DFT results

Within r2SCAN, CrFe2Pd6 (No. 69) is found to have a spontaneous magnetization of 0.41 T and a spin polarization P at the Fermi energy of -48 %. WFeCo2 (No. 123) was studied in r2SCAN, where its spontaneous magnetization equals 0.49 T and its spin polarization P at the Fermi energy equals -66 %. Sc2Ag2Al (No. 65) was studied in r2SCAN, where its spontaneous magnetization equals 0.059 T and its spin polarization P at the Fermi energy equals 27 %. Within r2SCAN+rVV10, AmI2 (No. 14) is found to have a spontaneous magnetization of 0.70 T. Zr3Ga (Pm-3n) was studied in r2SCAN, where its spontaneous magnetization equals 0.037 T and its spin polarization P at the Fermi energy equals 34 %. La6Fe9Al5 (I4/mcm) was studied in r2SCAN, where its spontaneous magnetization equals 0.62 T and its spin polarization P at the Fermi energy equals -27 %. Within r2SCAN+rVV10, InRuI6 (No. 5) is found to have a spontaneous magnetization of 0.040 T. Within r2SCAN, LiAmW2O8 (No. 13) is found to have a spontaneous magnetization of 0.45 T. ordered Hf0.25Zr0.75Nb2 (No. 160) was studied in r2SCAN, where its spontaneous magnetization equals 0.093 T and its spin polarization P at the Fermi energy equals -21 %. ZrNi6Ga6 (Immm) was studied in r2SCAN, where its spontaneous magnetization equals 0.068 T and its spin polarization P at the Fermi energy equals 28 %. Within r2SCAN+U, CuCdGe2O6 (No. 15) is found to have a spontaneous magnetization of 0.091 T. Within r2SCAN, K4BiPu3O12 (No. 139) is found to have a spontaneous magnetization of 0.18 T. BaMn2Al9 (No. 191) was studied in r2SCAN, where its spontaneous magnetization equals 0.20 T and its spin polarization P at the Fermi energy equals -41 %. Within r2SCAN, CuNi3Sn2S8 (No. 44) is found to have a spontaneous magnetization of 0.046 T and a spin polarization P at the Fermi energy of 100 %. Within r2SCAN, CrFeP2 (No. 31) is found to have a spontaneous magnetization of 0.75 T and a spin polarization P at the Fermi energy of -40 %. FePt3 (No. 59) was studied in r2SCAN, where its spontaneous magnetization equals 0.90 T and its spin polarization P at the Fermi energy equals -24 %. Measurements on Fe0.25Pt0.75 (alloy, Fm-3m) find a saturation moment per atom of 0.94 μB (4.2 K, magnetization).